DFT results

1. alpha-NaSbS<sub>2</sub>: OFR2 computed bandgap energy 0.8 eV [experiment: optical gap = 1.73 eV (at room temperature, by diffuse reflectance, on a powder)]
2. chalcopyrite LiInTe2 in I-42d: optB86b-vdW computed bandgap energy 1.4 eV [experiment: band gap = 1.46 eV (chalcopyrite)]
3. huebnerite MnO4W, r2SCAN+U relaxed structure: PBEsol with ACBN0's U's computed bandgap energy 2.2 eV
4. hexagonal LaBr<sub>3</sub>, lattice parameters and atomic positions from r2SCAN+rVV10: r²SCANh computed bandgap energy 4.6 eV [experiment: optical gap = 5.4 eV (10 K, synchrotron luminescence excitation spectra)]
5. Tl<sub>2</sub>CdSnSe<sub>4</sub> in I-42m, lattice parameters and atomic positions from r2SCAN+rVV10: G0W0@r²SCAN computed bandgap energy 1.6 eV [experiment: band gap = 1.39 eV (optical)]
6. NaAsS<sub>2</sub> in P2<sub>1</sub>/c, r2SCAN-optimized structure: r²SCANh computed bandgap energy 2.0 eV [experiment: band gap = 2.23 eV]
7. orthorhombic Sb2Se3 in Pnma, on the r2SCAN+rVV10 structure: QSGW computed bandgap energy 1.6 eV [experiment: band gap = 1.2 eV (orthorhombic)]
8. TlBiTe<sub>2</sub> in R-3m: PBE0 computed bandgap energy 1.3 eV
9. rock-salt SnTe in Fm-3m, on the r2SCAN+rVV10 structure: LAK computed bandgap energy 0.1 eV [experiment: band gap = 0.18 eV (rock salt)]
10. CsTa3O6(SeO3)2 in P-3m1, on the r2SCAN structure: hybrid DFT (HSE06) computed bandgap energy 4.2 eV
11. Ca<sub>3</sub>WO<sub>6</sub> in P2<sub>1</sub>/c: B3LYP computed bandgap energy 5.0 eV [experiment: band gap = 3.6 eV (powder, diffuse reflectance)]
12. KB<sub>3</sub>O<sub>5</sub> in P2<sub>1</sub>/c: HSE06+D3 computed bandgap energy 7.1 eV
13. Y3Fe5O12 in Ia-3d: r²SCAN0 computed bandgap energy 4.5 eV [experiment: band gap = 3.0 eV]
14. IrS<sub>2</sub> in Pnma, r2SCAN-optimized structure: r²SCAN0 computed bandgap energy 1.9 eV [experiment: optical gap = 0.9 eV (300 K, direct)]
15. calciotantite (CaTa<sub>4</sub>O<sub>11</sub>): HSEsol computed bandgap energy 5.2 eV [experiment: band gap = 4.5 eV (optical transmission)]
16. perovskite KCoF3 in Pm-3m: B3LYP computed bandgap energy 4.8 eV
17. β-FeSO<sub>4</sub>: DFT-PBEsol computed bandgap energy 0.1 eV
18. tetragonal TlSe: hybrid DFT (HSE06) computed bandgap energy 0.9 eV [experiment: band gap = 0.74 eV (298 K)]
19. ureyite (NaCrSi<sub>2</sub>O<sub>6</sub>): PBE0 computed bandgap energy 5.6 eV
20. SiB<sub>6</sub> in Pm-3m: optB86b-vdW computed bandgap energy 0.0 eV [experiment: SiB6 (Pnnm): band gap = 0.5 eV (approximate)]
21. half-Heusler GdPdBi: HSEsol computed bandgap energy 0.3 eV [experiment: band gap = 0.07 eV (polycrystal, thermal activation of resistivity above room temperature)]
22. MgGa<sub>2</sub>S<sub>4</sub> in C2/c: r²SCAN+D3 computed bandgap energy 2.7 eV
23. CsCl-type CsI: PBE0 computed bandgap energy 5.4 eV [experiment: band gap = 6.4 eV]
24. cassiterite (SnO<sub>2</sub>): PBE0 computed bandgap energy 3.6 eV [experiment: band gap = 3.5 eV (approximate)]
25. Sr<sub>2</sub>Bi<sub>2</sub>O<sub>5</sub> in Pnma: BLYP computed bandgap energy 2.4 eV
26. rutile GeO<sub>2</sub>: AM05 computed bandgap energy 1.7 eV [experiment: band gap = 4.68 eV (rutile)]
27. karrooite (MgTi<sub>2</sub>O<sub>5</sub>) in Cmcm, r2SCAN-optimized structure: an optimally tuned hybrid computed bandgap energy 5.0 eV [experiment: band gap = 3.4 eV (pseudobrookite)]
28. KInSe2 in C2/c, on the r2SCAN+rVV10 structure: PBE0 computed bandgap energy 3.2 eV [experiment: KInSe2 (C2/c): optical gap = 2.71 eV (at an unstated temperature, from a Tauc plot of absorption, on a film)]
29. BaZnOS in Cmcm, r2SCAN-optimized structure: G0W0@r²SCAN, plus r²SCAN's shift by spin-orbit coupling computed bandgap energy 4.0 eV [experiment: band gap = 3.9 eV (powder, diffuse reflectance)]
30. kesterite Cu<sub>2</sub>ZnGeSe<sub>4</sub>: r²SCAN0 computed bandgap energy 2.1 eV [experiment: band gap = 1.38 eV (powder, diffuse reflectance)]
31. K<sub>3</sub>Nb<sub>2</sub>AsSe<sub>11</sub> in Cc: optB86b-vdW computed bandgap energy 1.1 eV
32. Ag<sub>2</sub>MoO<sub>4</sub> in Fd-3m: MS2 computed bandgap energy 2.0 eV [experiment: optical gap = 3.38 eV (the highest of five samples, the lowest being 3.30 eV, at an unstated temperature, by diffuse reflectance, on a powder)]